Calculated properties

r2SCANh gives ZrGeO4 [I41/a] a formation energy from the elements of -2.83 eV atom⁻¹. In experiments on NiO (Fm-3m), the ordered moment is 1.77 μB (for Ni). r2SCAN+D4 gives rock-salt NiO a site-resolved spin magnetic moment of Ni of 1.57 Bohr magnetons. When ZnCu2GeSe4 (I-42m) is measured, the volume is 21.73 Å³/atom (diffraction). GGA-PBEsol predicts that kesterite-type ZnCu2GeSe4 has a mean atomic volume of 21.4 Å3/atom. r2SCANh predicts that GdNO5H2 [P21, No. 4] (r2SCAN+rVV10 optimized structure) has a calculated electronic band gap of 5.15 eV.